Simulation summary

EuTiNb₂N₄ (P-3m1, #164) by HSE -> V/N 11 A^3/atom
TiNb6C (I4/mmm) by r²SCAN+rVV10 -> V/N 16 A^3/atom
YMn₆Au₃ (P4/mmm, #123) by r²SCAN -> V/N 17 A^3/atom
BaGaSiH (P3m1, #156) by HSE -> V/N 21 A^3/atom [lab value: volume = 21.11 Å³/atom (diffraction)]
PtRuF₈ (P-1, #2) by r²SCAN -> V/N 13 A^3/atom
RbLaS₂ (R-3m, #166) by HSEsol -> V/N 36 A^3/atom [lab value: volume = 30.54 Å³/atom (293 K, diffraction)]
CeNi2Al (P63/mmc) by r²SCAN -> V/N 17 A^3/atom
K₂NiIO₆ (P1, #1) by r²SCAN+U -> V/N 14 A^3/atom
TlPb₃Cl₉ (Pm-3m, #221) by r²SCAN+rVV10 -> V/N 25 A^3/atom
AgMnO₄ (I-42m, #121) by r²SCAN+rVV10 -> V/N 13 A^3/atom [lab value: AgMnO4 (P21/c): volume = 13.95 Å³/atom (diffraction)]
Rb₄Co₃FeO₈ (P4mm, #99) by r²SCAN+U -> V/N 16 A^3/atom
Dy3TiBi5 (P63/mcm) by r²SCAN+rVV10 -> V/N 27 A^3/atom
Pb₂CrO₅ (C2/m, #12) by r²SCAN -> V/N 16 A^3/atom [lab value: volume = 15.86 Å³/atom (diffraction)]
ZrSe₂S (P2₁/m, #11) by r²SCAN+rVV10 -> V/N 23 A^3/atom
NbVO3(OH) (Cc) by r²SCAN+rVV10 -> V/N 10 A^3/atom
ZrTeO₄F₂ (P1, #1) by r²SCAN -> V/N 14 A^3/atom